{"formula": "CdS2Sn", "sg": "P-4m2", "xc": "MS2", "calculated band gap [eV]": 0.78}
{"formula": "wurtzite ZnTe", "sg": "P63mc", "case": "-3.6% biaxial strain in the (0001) plane", "xc": "AM05", "energy difference ΔE with respect to the unstrained lattice [meV per atom]": 25.64}
{"formula": "titanium trialuminide (TiAl3)", "sg": "P4/mmm", "case": "fixed CoAl3 cell", "xc": "LDA", "remark": "doubtful", "mean carrier speed at the Fermi energy [10⁵ m/s]": 3.767}
{"formula": "AlN3Sc2", "sg": "P-3m1", "xc": "PBE0", "calculated band gap [eV]": 2.14}
{"formula": "hexagonal diamond silicon", "case": "+0.8% [11-20] uniaxial strain", "xc": "modified Tersoff (force field)", "volume [A^3/atom]": 20.1, "measured": "unstrained Si (Fd-3m): volume = 20.02 Å³/atom (diffraction)"}
{"formula": "rock-salt lead selenide", "xc": "PBE", "remark": "without LO-TO splitting", "highest Γ-point phonon frequency [cm^-1]": 31, "measured": "zone-centre TO phonon = 44 cm⁻¹ (NaCl type, 77 K)"}
{"formula": "CGe2Si", "sg": "P-4m2", "case": "biaxially strained by +3% in the (001) plane", "xc": "LDA", "density of states within about 0.2 eV of the Fermi energy [states/eV per atom]": 0.060}
{"formula": "wurtzite magnesium oxide", "xc": "PBEsol", "bulk elastic modulus [GPa]": 114, "measured": "MgO (periclase, Fm-3m): bulk modulus = 163 GPa (adiabatic)"}